Simulation summary

crystal	symmetry	observed	method	remark	mean atomic volume [Å3/atom]
weissbergite (TlSbS₂)	-	volume 26.66 Å³/atom (diffraction)	GGA-PBE	-	29.5
cubanite (CuFe2S3)	Pnma	volume 18.58 Å³/atom (diffraction)	OFR2	-	17.6
thorium nitride Th₃N₄	R-3m, No. 166	volume 16.94 Å³/atom (diffraction)	r²SCANh	-	16.9
Mn₇SiO₁₂	I4₁/acd, No. 142	volume 10.33 Å³/atom (diffraction)	vdW-DF3-opt2	-	10.4
D022 TaPd₃	I4/mmm, No. 139	volume 15.01 Å³/atom (diffraction)	revTPSS	-	14.9
L12 Cu₃Au	Pm-3m, No. 221	volume 13.08 Å³/atom (diffraction)	r²SCAN	-	13.0
cadmium oxide CdO	Fm-3m, No. 225	volume 12.95 Å³/atom (diffraction)	B3LYP	-	13.5
chalcopyrite CdSnAs₂	-	-	BLYP	-	31.4
Cs2NaBiCl6	Fm-3m	volume 31.87 Å³/atom (298 K, diffraction)	GGA-PBE	-	33.8
lanthanum gold germanide LaAu₂Ge₂	I4/mmm, No. 139	-	SCAN	-	20.6
YCu	Pm-3m	-	revTPSS	-	20.3
mercury fluoride HgF	I4/mmm, No. 139	volume 18.25 Å³/atom (diffraction)	DFT-LDA	-	17.0
thortveitite-type Mn2P2O7	C2/m	volume 11.45 Å³/atom (diffraction)	HSE06+D3	D3 may have made this false	11.3
B2 ScAg	Pm-3m	volume 19.86 Å³/atom (diffraction)	GGA-PBEsol	-	19.4
NbIr	P4/mmm	volume 15.66 Å³/atom (diffraction)	PBE+D3	-	15.6
C14 Laves phase NbFe₂	P6₃/mmc, No. 194	-	r²SCAN	-	13.7
palmierite-type Sr₃(PO₄)₂	-	volume 12.76 Å³/atom (300 K, diffraction)	BLYP	-	13.7
brannerite-type MgV₂O₆	C2/m, No. 12	volume 11.28 Å³/atom (diffraction)	r²SCAN+D3	-	10.9
Heusler Ni₂VSn	Fm-3m, No. 225	volume 13.74 Å³/atom (diffraction)	MS2	-	13.3
KBO2	R-3c	volume 14.37 Å³/atom (diffraction)	HSE06+D3	-	13.8
Ca₄GdO(BO₃)₃	Cm, No. 8	volume 12.49 Å³/atom (diffraction)	PBE0	-	12.6
Li₃NiCoMnO₆	C2, No. 5	-	r²SCAN+D4	-	8.2
copper nitride Cu₃N	Pm-3m, No. 221	volume 13.87 Å³/atom (diffraction)	PBE0	-	13.9
monoclinic Li2ZrO3	C2/c	-	PBE+D3	-	9.9